Calculated properties

1. Pb2SiSe4 (space group P2/c): r²SCAN, averaged at 300 K avg. m$_{h}$* 0.24 m_0
2. BaGeF$_{6}$ (space group R$\bar{3}$m): r²SCAN, of the electrons alone, at long wavelengths refractive index 1.500, birefringence 0.027
3. Ba$_{3}$Pb$_{5}$S$_{8}$ (space group R3m): r²SCAN+rVV10 electron density-of-states effective mass 0.35 m_0, effective electron mass m$_{n}$* in the direction of lowest mass 0.37 m_0, electron effective mass in the heaviest direction 0.39 m_0, energy separation to the next conduction band at the CBM 0.17 eV, DOS effective mass m$_{d}$* for holes 0.25 m_0, lowest hole effective mass in any crystal direction 0.26 m_0
4. AlB2-type YB$_{2}$: r²SCAN+rVV10 principal plasma energy ratio ħω_p,mid/ħω_p,max 1
5. Ba$_{2}$AgO$_{2}$I$_{2}$ (space group I4/mmm): r²SCAN+rVV10 ρ$_{calc}$ 6.07 g/cm³, E$_{hull}$ (compound itself excluded from the hull) 70 meV/atom, energy of cohesion 4.22 eV atom⁻¹, DOS(E$_{F}$) 0.13 per eV per atom
6. defect chalcopyrite ZnAl$_{2}$Te$_{4}$: r²SCAN, static, by perturbation theory powder average of the second-order non-linear coefficient d at zero frequency 34.97 pm/V, max. static d$_{eff}$ (all polarizations parallel) 47.78 pm/V
7. Heusler LiPd$_{2}$Ga: PBEsol ρ$_{calc}$ 9.05 g/cm³, DOS(E$_{F}$) 0.47 per eV per atom
8. BaAuSb$_{2}$ (space group P4/nmm): r²SCAN+rVV10 formation energy -0.65 eV atom⁻¹
9. ScZr$_{3}$Ni$_{2}$ (space group Cmmm): r²SCAN ρ$_{calc}$ 6.54 g/cm³, energy of cohesion 5.34 eV atom⁻¹, DOS(E$_{F}$) 1.072 per eV per atom
10. IrSbS (space group P2$_{1}$/c): r²SCAN atomic volume 19.3 Å3/atom; vs experimental value: IrSbS (Pca21): volume 18.23 Å³/atom (diffraction)
11. Au2BrF (space group Cmm2): HSE06 computed bandgap 1.49 eV
12. SnBr$_{2}$ (space group Pnma): rev-vdW-DF2 dominant Raman peak position (shifts > 50 cm⁻¹) 133 cm-1, highest Γ-point phonon frequency without LO–TO splitting 167 cm-1